DFT results

[HSE12] Mg2RuH6 (111) surface (space group Fm-3m), t_film = 3.8 Å: calculated electronic band gap = 5.32 eV
[DD-RSH-CAM] CaZrSi2O7 (space group C2): calculated electronic band gap = 8.60 eV
[r2SCAN] Al2B2P3Sb (11-20) surface (space group R3m), t_film = 9.1 Å: calculated electronic band gap = 0.60 eV
[PBEsol] Ta3WRu2 (space group P4/mmm): calculated electronic band gap = 0.00 eV
[PBEsol] Sc5PtAu4 (110) surface (space group P4/mmm), t_film = 4.7 Å: calculated electronic band gap = 0.00 eV
[HSE06] Cs2AuCdO (010) surface (space group P21/m), t_film = 4.9 Å: calculated electronic band gap = 1.48 eV
[HSE06] ZrTi6Ge4 (space group R-3m): calculated electronic band gap = 0.00 eV
[PBEsol] Y3Sb2Se (space group P-3m1), (11-20) surface, 4.2 Å film: calculated electronic band gap = 0.00 eV
[HSE06] chromium tetraphosphide (CrP4), (001) film, ~11 Å thick (remark: doubtful): calculated electronic band gap = 0.00 eV
[r2SCANh] LiMg2ScTe4 (space group Fmm2): calculated electronic band gap = 3.11 eV
[r2SCAN] YNi3AlTl (space group Imma): calculated electronic band gap = 0.00 eV
[HSE06] Y5Sn3 (101) surface (space group I4/mcm), t_film = 13.5 Å: calculated electronic band gap = 0.00 eV
[HSE03] Ti5Se4 (110) surface (space group I4/m), t_film = 20.3 Å: calculated electronic band gap = 0.00 eV
[HISS] Ir3Sn4 (10-11) surface (space group R-3m), t_film = 3.6 Å: calculated electronic band gap = 0.00 eV
[HSE06] ordered In0.25Ga0.75P0.25As0.75 (11-20) surface (space group R3m), t_film = 10.1 Å: calculated electronic band gap = 1.43 eV
[r2SCAN] Sc2Ni2Si (010) surface (space group C2/c), t_film = 10.0 Å: calculated electronic band gap = 0.00 eV
[mBEEF] Y2SSe2 (space group C2/m): calculated electronic band gap = 2.14 eV
[HSE06] Ba2Cu2Cd2S5 (100) surface (space group C2/m), t_film = 6.6 Å: calculated electronic band gap = 2.07 eV; vs lab value: bulk Ba2Cu2Cd2S5 (C2/m): band gap = 2.21 eV (UV-vis diffuse reflectance)
[r2SCAN] bismuth trifluoride (BiF3) (space group Cmcm), (001) surface, t_film = 10.9 Å: calculated electronic band gap = 5.28 eV
[HSE06] Pb3Sn2Se5, (010) film, about 9 Å thick ({100} on the underlying cubic axes), with Zn for the outermost Sn: calculated electronic band gap = 0.73 eV
[HSE06] V5Ge (010) surface (space group Cmmm), t_film = 6.1 Å: calculated electronic band gap = 0.00 eV
[r2SCAN+SOC] Ir2Al8Ge (010) surface (space group C2/m), t_film = 14.2 Å: calculated electronic band gap = 0.00 eV
[HSE06] Ni2Cu2Al3 (space group R3m), (11-20) surface, 6.7 Å film: calculated electronic band gap = 0.00 eV
[HSE06] CoNi3 (11-20) surface (space group P-6m2), t_film = 6.1 Å: calculated electronic band gap = 0.00 eV